Simulation summary

1. SnGeSi$_{2}$O$_{8}$ (C2): DFT-PBEsol volume 15 A^3/atom
2. HInO$_{2}$ (Pmn2$_{1}$): DFT-PBE volume 10 A^3/atom; vs expt.: volume 9.80 Å³/atom (diffraction)
3. SnSSe (P2$_{1}$/m): PBE+D3(BJ) volume 24 A^3/atom
4. zinc-blende InSb (F-43m): PET-OMAD-S (machine-learned potential) volume 35 A^3/atom; vs expt.: volume 33.85 Å³/atom (diffraction)